First-principles data

1. Ba2CaIrO6 (Fm-3m), pH: 14: a Pourbaix diagram (r2SCAN, with tabulated energies of ions and oxides) energy above the Pourbaix hull at pH = 14 and E = 1.5 V 0.04 eV atom⁻¹, fraction of atoms, not counting oxygen and hydrogen, that pass into solution or the gas phase at pH 14 and a potential of 1.5 V 100 %, Pilling–Bedworth ratio for the O-containing solids formed at pH 14 and 1.5 V 0.0